Calculated properties

We ran MS2 on hexagonal hafnium diboride and found that its density of states within about 0.4 eV of the Fermi level is 0.090 states/eV per atom. When a C dopant on a N site (CN) (site 4 of 5) in Hf₂ZrTi₂N₅ in Imm2 (20% C) is calculated with PBE, the density of states within about 0.4 eV of the Fermi level is 0.355 states/eV per atom. We ran r²SCAN+SOC on a Co dopant on an Ir site (CoIr) in IrAgSi₂ in Pmn2₁ (12.5% Co) and found that its density of states within about 0.4 eV of the Fermi level is 0.341 states/eV per atom. We ran PBE on Au substituting for Pt in A15 Mo3Pt in Pm-3n (25% Au) and found that its density of states within about 0.4 eV of the Fermi level is 0.889 states/eV per atom. When a neutral Pd vacancy in δ-Pd2Al3 in P-3m1 (30-atom cell) is calculated with TPSS, the density of states within about 0.4 eV of the Fermi level is 0.274 states/eV per atom. We ran PBEsol on hafnium(III) nitride in Immm and found that its density of states within about 0.4 eV of the Fermi level is 0.295 states/eV per atom, its Drude plasma energy (mean over directions) is 9.370 eV and its resistivity times mean free path, ρλ (mean over directions) is 6.448 10⁻¹⁶ Ω m². When HfN (Fm-3m) is measured, the plasma energy is 7.3 eV (film, 295 K, Drude-Lorentz fit to published optical spectra). When an As dopant on a Se site (AsSe) (site 2 of 6) in ordered TaSe₁.₅Te₀.₅ in P3m1 (1 in 18) is calculated with LDA, the density of states within about 0.4 eV of the Fermi level is 0.581 states/eV per atom. We ran PBEsol on neutral antisite C on the Si sublattice (CSi) (next to 4 Ge) in Si₂Ge₅C in P3m1 (32-atom cell) and found that its density of states within about 0.4 eV of the Fermi level is 0.128 states/eV per atom.